Calculated properties

Crystal  Symmetry  System  Functional  Remark  Result  lab value
CeRu4Sb12  Im-3  -  BLYP  -  bulk modulus B 76 GPa  bulk modulus 96.6 GPa (filled skutterudite, single crystal, 4.2 K, ultrasonic phase comparison)
rhombohedral SbI3  -  -  vdW-DF3-opt2  -  cell volume per atom 40 Å^3/atom  volume 42.20 Å³/atom (diffraction)
ilmenite NaBiO3  R-3  -  DFT (r2SCAN)  -  cell volume per atom 14 Å^3/atom  volume 14.31 Å³/atom (diffraction)
CuAl2O4 spinel  -  -  revPBE  -  cell volume per atom 10 Å^3/atom  volume 9.40 Å³/atom (diffraction)
YCd4O(BO3)3  Cm  -  revPBE+D3  -  cell volume per atom 12 Å^3/atom  volume 11.94 Å³/atom (293 K, diffraction)
K2Mn(SO4)2·2H2O  P-1  -  optB86b-vdW  in its own antiferromagnetic order  magnetization M 0.0 μ_B/atom  -
D024 TiNi3  -  -  r2SCAN+rVV10  -  elastic constant C33 414 GPa; elastic constant C44 95.4 GPa; elastic constant C66 114 GPa  -
CaTa2O6  Pnma  -  PBE0  -  computed VBM–CBM gap 5.9 eV  CaTa2O6 (phase not stated): band gap 4.0 eV
CrB-type YSi  Cmcm  -  revPBE  -  unit-cell parameter a 4.304 Å; lattice constant b 10.618 Å; length of lattice vector c 3.859 Å  a = 4.26, b = 10.53, c = 3.83 Å (orthorhombic Cmcm, 300 K, powder XRD, on the paper's own axes)
Bi3(TeO6)(BO3)  P63  -  PBE+D3  -  cell volume per atom 14 Å^3/atom  volume 13.97 Å³/atom (293 K, diffraction)
skutterudite CoAs3  Im-3  -  vdW-DF2  -  enthalpy of formation -0.1 eV/atom  -
GdB6  Pm-3m  -  rev-vdW-DF2  -  bulk modulus B 171 GPa  bulk modulus 190 GPa (single crystal, 298 K, X-ray compression)
γ'-MoC  P6_3/mmc  -  DFT (r2SCAN)  -  bulk modulus B 349 GPa  -
CuSiO3·H2O  R-3  -  revPBE+D3  -  modulus of elasticity in shear (isotropic) 38.4 GPa; isotropic Young's modulus 100 GPa; polycrystalline Poisson's ratio ν 0.307; elastic constant C11 142 GPa; elastic constant C12 65.2 GPa; elastic constant C13 53.6 GPa  -
paraelectric SbSI  Pnma  -  OFR2  -  modulus of elasticity in shear (isotropic) 10.7 GPa; isotropic Young's modulus 26.6 GPa; polycrystalline Poisson's ratio ν 0.243; elastic constant C11 25.4 GPa; elastic constant C12 8.9 GPa; elastic constant C13 7.0 GPa  -
hcp CrH  -  -  B3LYP  -  modulus of elasticity in shear (isotropic) 59.1 GPa; isotropic Young's modulus 144 GPa; polycrystalline Poisson's ratio ν 0.217; elastic constant C11 184 GPa; elastic constant C12 51.1 GPa; elastic constant C13 39.1 GPa  -
pyrite-type MnS2  -  -  PBE0  -  bulk modulus B 67 GPa  bulk modulus 76 GPa (hauerite, powder, isothermal, static compression)
Sb2O5  C2/c  -  HSE06, corrected for spin-orbit coupling  -  computed minimum direct energy gap 2.47 eV  -
orthorhombic Ba2YCu3O7  -  -  r2SCANh  -  bulk modulus B 126 GPa  bulk modulus 70.8 GPa (295 K, bulk YBCO with microcracks)
triclinic Ag2Mo2O7  -  structure relaxed with r2SCAN+D4  DFT (r2SCAN)  of the electrons alone, at long wavelengths  refr. index 2.37; birefringence magnitude 0.251  -
Tl4Nb2S11  P-1  -  DFT (LDA)  -  computed minimum direct energy gap 0.99 eV  -
ZnCr2O4  Fd-3m  -  hybrid DFT (HSE06)  -  enthalpy of formation -2.2 eV/atom  formation enthalpy -2.279 eV/atom (third-law analysis of published high-temperature equilibria)
SrSn2Se4  Fdd2  -  PBE0  it relaxed far from the starting structure  cell volume per atom 31 Å^3/atom  volume 28.99 Å³/atom (293 K, diffraction)
CsVO3  Pbcm  -  hybrid DFT (HSE06)  it relaxed far from the starting structure  computed minimum direct energy gap 4.76 eV  -